Formula; Space group; System; Method; Remark; Result; measured
SbAlP2; R3m; -; PET-OMAD-S (machine-learned potential); -; volume per atom 25.2 Å³ per atom; -
SnSi3O8; Cmmm; -; LAK; -; calculated direct band gap 4.542 eV; -
HfN; P63/mmc; started as P63/mmc; PBE; doubtful; avg. Fermi velocity v_F 5.077 10⁵ m/s; -
SrBaTi2O6; Fm-3m; -; PBE; -; bulk elastic modulus 167 GPa; -
ZnAu5Pt6; P-6m2; under biaxial strain of -1.6% in the (10-10) plane; PET-MAD-S 1.6 (machine-learned potential); -; "energy relative to the unstrained structure 6.404 meV/atom; average in-plane stress (tensile positive) -4.052 GPa"; -
LiPd2Cd; Fm-3m; -; PBE; -; volume per atom 15.9 Å³ per atom; -
titanium(III) fluoride; -; ultrathin sheet, both in-plane lattice constants changed by -2%; PBEsol; doubtful: a reported test of magnetic order or of stability may not show what is said of it; magnetic moment per atom 0.25 μ_B/atom; -
Sr2PbSnO6; P4/mmm; -; SevenNet-l3i5 (machine-learned potential); -; lowest zone-center optical phonon frequency (negative if imaginary) -99.10 cm^-1; -
Al2BiLaO6; P4_2/mcm; at 8 gigapascals; r²SCAN; -; volume per atom 10.4 Å³ per atom; -
MoW3S4Se4; Pmm2; under biaxial strain of -1% in the (010) plane; HSE06@PBE; -; calculated VBM–CBM gap 1.31 eV; -
Ti4Zr3N7; C2/m; -; WC; -; calculated VBM–CBM gap 0.00 eV; -
TiMo2NiGe8; Pm; -1% biaxial strain in the (010) plane; PBE; -; "lattice parameter a 6.524 Å; lattice parameter b 3.527 Å; c lattice constant 8.411 Å; crystallographic density D_x 7.571 g/cm³; average nearest-neighbor distance 2.564 Å; shortest Ti nearest-neighbour distance 2.593 Å"; -
TaSbO5; Amm2; -; LDA+U; -; harmonic average of the effective mass of holes over crystal directions 1.997 mₑ; -
Pd4GeSi3; Pm; under biaxial strain of +2.4% in the (001) plane; PET-OMat-S (machine-learned potential); -; volume per atom 15.8 Å³ per atom; -
TiPbSb2; R3m; -; r²SCAN; doubtful: it includes the strain energy of another functional's geometry; formation energy per atom 0.05 eV per atom; -
tin(IV) sulfide; -; ultrathin sheet; PBEsol+D3; -; calculated direct band gap 1.816 eV; -
SnPI; Cm; +1.12% shear strain between [010] and [001]; HSE06@PBE; -; calculated direct band gap 1.077 eV; -
Mn3Co3AsP2; P-62m; -; PBE; -; "total density of states (TDOS) at E_F 0.492 states/eV per atom; spin polarisation of the electronic states near the Fermi level -48.12 %; max. atomic spin moment m_s 2.841 Bohr magnetons"; -
BaWO3; Pm-3m; -; r²SCAN; -; volume per atom 13.3 Å³ per atom; -
Sn3Cd3Ba2Li2; Cm; -; PBEsol; doubtful: the k-mesh, or the interpolation on it, may be too coarse; "shortest Sn nearest-neighbour distance 2.689 Å; maximum first-shell bond length around tin 3.022 Å"; -
fluorite cadmium(II) fluoride; Fm-3m; -; HSE06; -; calculated direct band gap 5.005 eV; smallest direct gap 8.4 eV
HfZrTi2Nb2N6; P3m1; +2.4% biaxial strain in the (0001) plane; PBE; -; D(E) averaged from about 0.4 eV below to about 0.4 eV above E_F 0.406 states/eV per atom; -
PbCdTe2; P3m1; -; PBEsol+D3(BJ); -; harmonic average of the effective mass of holes over crystal directions 0.408 mₑ; -
cuprous sulfide; R-3m; -; GW (G₀W₀@PBE); -; calculated direct band gap 0.618 eV; Cu2S (γ): smallest direct gap 1.7 eV (film, 300 K, transmission and reflection)
YSbTe4; P-6m2; at 4.5 gigapascals; SevenNet-0 (machine-learned potential); -; volume per atom 30.8 Å³ per atom; -
TiSn3S4Se4; Cm; -1.5% uniaxial strain along [100]; PBEsol; -; "energy relative to the unstrained structure 1.123 meV/atom; uniaxial stress σ (positive in tension) -0.906 GPa"; -
ZnMgSSe; P3m1; -; PBE; -; harmonic average of the effective mass of holes over crystal directions 0.363 mₑ; -
GeSi2N4; Imma; ε_[100] = -1.2%, uniaxial; PBEsol; -; "lattice parameter a 5.517 Å; lattice parameter b 5.602 Å; c lattice constant 7.951 Å; crystallographic density D_x 4.996 g/cm³; average nearest-neighbor distance 1.822 Å; shortest Si nearest-neighbour distance 1.769 Å"; -
BaB2C6; Amm2; -; PBE; doubtful; conduction-band effective mass 0.62 mₑ; -
Co4NiSi10; R-3m; +3% biaxial strain in the (0001) plane, other dimensions held; PBEsol; -; "average nearest-neighbor distance 2.317 Å; shortest Si nearest-neighbour distance 2.285 Å; maximum first-shell bond length around silicon 2.750 Å"; -
Ba2BiNbO6; I4/m; -; PBEsol; -; volume per atom 15.5 Å³ per atom; -
β-quartz germanium oxide; -; -; PBEsol; -; formation energy per atom -1.55 eV per atom; GeO2 (phase not stated): formation enthalpy -580 kJ/mol (298 K)